Calculated properties

r2SCAN+rVV10 run on R-Nb2O5 (space group C2/m) finished: average volume per atom = 13.9 Å3/atom [measured: volume = 14.64 Å³/atom (diffraction)]
derived from r2SCAN and from AFQMC on cohesion (with the RPA's size correction) run on C40 MoSi2 finished: cohesive energy density (CED) by auxiliary-field QMC = 0.446 eV/Å³
r2SCAN+U, by a search for non-collinear orders run on CsFeO2 (space group P2_1/c) finished: M_tot (noncollinear) = 0.00 μB per formula unit
r2SCAN+U run on Co2V2O7 (space group C2/c) finished: bulk elastic modulus = 68 GPa
r2SCAN run on Ga3ZrO6 (space group C2/m) finished: magnetization M = 0.00 μB per atom
r2SCAN run on PdSi2P3 (space group Imm2), (132) surface finished: surface energy γ = 0.84 J/m2
r2SCAN run on Bi2Cu4Te3Se2(0001) surface (space group R-3m) finished: vacuum work function = 3.96 eV
HSE06 fit to orders run on CaCu3Tc4O12 (space group Im-3), transition: Néel finished: HSE06 Weiss constant from a fit to ordered spin states = -877 K